DFT results

Compound & Space group & System & Functional & Remark & Result & experiment \\
\hline
Ta$_3$Cr$_3$Ga$_2$ & Pmm2 & - & DFT-PBE & - & DOS within ~0.2 eV of E$_F$ 0.880 states/eV per atom; electron spin polarization in an energy window around E$_F$ -4.83 % & - \\
Sn3SSe5 & P3m1 & -1% biaxial strain in the (0001) plane & DFT (LDA) & - & theoretical minimum direct energy gap 0.645 eV & unstrained Sn3SSe5 (alloy, P-3m1): optical gap = 1.41 eV (300 K, piezoreflectance) \\
MnSiN2 & Pna21 & +2.4% biaxial strain in the (001) plane & DFT-PBEsol & doubtful & energy relative to the unstrained structure 10.69 meV atom⁻¹ & - \\
Al3As2Sb & P3m1 & +1% biaxial strain in the (0001) plane & WC & doubtful: the gap is so narrow that the bands may be inverted & average electron effective mass 0.19 m0 & - \\
SnGeSi2O8 & Pm & - & DFT-r2SCAN & - & shortest bond length from Sn to its first coordination sphere 1.986 angstrom; longest Sn–X distance (X = first-shell neighbor) 2.078 angstrom & - \\
SnSi$_2$ & Imm2 & - & rev-vdW-DF2 & - & theoretical E$_{gap}$ 0.33 eV & - \\
CdZnSeO & I2$_1$2$_1$2$_1$ & - & DFT-PBEsol & - & lowest optical-branch frequency at the BZ center (negative for an imaginary mode) 44.28 1/cm & - \\
InGaN$_2$ & P3m1 & -1.5% uniaxial strain along [1-100] & DFT-PBEsol & - & lowest optical-branch frequency at the BZ center (negative for an imaginary mode) 103.7 1/cm & - \\
Ge$_3$Si$_3$N$_8$ & R3 & - & DFT-PBE & doubtful & hole effective mass m$_h$* harmonically averaged over directions 1.517 m0 & - \\
rock-salt AgI & - & - & GFN1-xTB (tight binding) & doubtful & hole effective mass m$_h$* harmonically averaged over directions 0.378 m0 & - \\
Ti$_3$VO$_8$ & Immm & - & revTPSS & doubtful & DOS within ~0.4 eV of E$_F$ 0.252 states/eV per atom; electron spin polarization in an energy window around E$_F$ 94.00 % & - \\
NiRu & Pmm2 & on the lattice of NiFe & DFT-PBEsol & - & DOS within ~0.2 eV of E$_F$ 1.129 states/eV per atom & - \\
KLaZr$_2$Se$_6$ & P4/mmm & at 6 GPa & DFT-r2SCAN & - & atomic volume 26.3 Å3/atom & - \\
Ge$_2$InSbTe$_5$ & P$\bar{3}$m1 & P-3m1 order with 33% unlike pairs & rev-vdW-DF2 & - & atomic volume 29.8 Å3/atom & - \\
SnSi$_7$ & P$\bar{4}$3m & -1% biaxial strain in the (001) plane & DFT-HSE06 & - & theoretical E$_{gap}$ 0.70 eV & - \\
Hg2MnNiF10 & P21/c & - & PBE+U & - & a-axis lattice constant 7.666 angstrom; length of lattice vector b 6.709 angstrom; length of lattice vector c 8.952 angstrom; angle between the a and c axes of the conventional cell 119.1 ° & - \\